First-principles data

Sr3GeO5 in Pa-3; r2SCAN+rVV10; shear modulus: 41 GPa; Young's modulus: 107 GPa
Ta3NbO20As4 in P4; r²SCAN; shear modulus: 63 GPa; Young's modulus: 146 GPa
Cu11Ca in I41/amd; RPBE (remark: +0.39 eV and +0.53 eV on other faces); adsorption energy of H less that of CO by RPBE: 0.60 eV
Sn2CuPtNa2 in P21/m, (10-1) surface; RPBE; adsorption energy of O by RPBE: 0.50 eV; adsorption energy of CO by RPBE: -0.82 eV; adsorption energy of O less that of CO by RPBE: 1.32 eV
Ru2PrB2 in Fddd, (111) surface; r²SCAN; surface energy: 1.72 J/m²
In2O3 in P-3m1, no spin; r2SCAN+rVV10; volume: 13.9 Å³ per atom; vs measured: In2O3 (R-3c): volume 12.61 Å³/atom (diffraction)
TaCu2LaBa2O9 in P4/mmm, neutral vacant O site (VO); r²SCAN; change of the net moment by a vacancy: 0.00 μB
WTaB2 in P21/m, (210) surface; BEEF-vdW, on RPBE's structures; adsorption energy of N by BEEF-vdW: -1.29 eV
Nb4TaC5 in Immm; r²SCAN; shear modulus: 218 GPa; Young's modulus: 532 GPa
NdAsS in Pnma; r2SCAN+rVV10; density: 6.16 g/cm³; states at Fermi level: 0.014 per eV per atom
CoFe2B3 in P-1, (120) surface; r²SCAN; work function: 5.11 eV
AlInAg2O4 in P-3m1; HSE06; magnetic moment: 0.00 μB per atom
zirconia in P21/m; r²SCAN; bulk modulus: 164 GPa; vs measured: ZrO2 (phase not stated): bulk modulus 212 GPa
GaY5Te4 in C2/m; r2SCAN+rVV10; calculated band gap: 0.00 eV
Ag15GaSn7TcSe8S16 in P1; r2SCAN+rVV10; density: 5.28 g/cm³; energy above competing phases: 101 meV/atom; cohesive energy: 3.44 eV/atom
Bi8Rh5 in C2/m, (301) surface; r2SCAN+rVV10; surface energy: 0.74 J/m²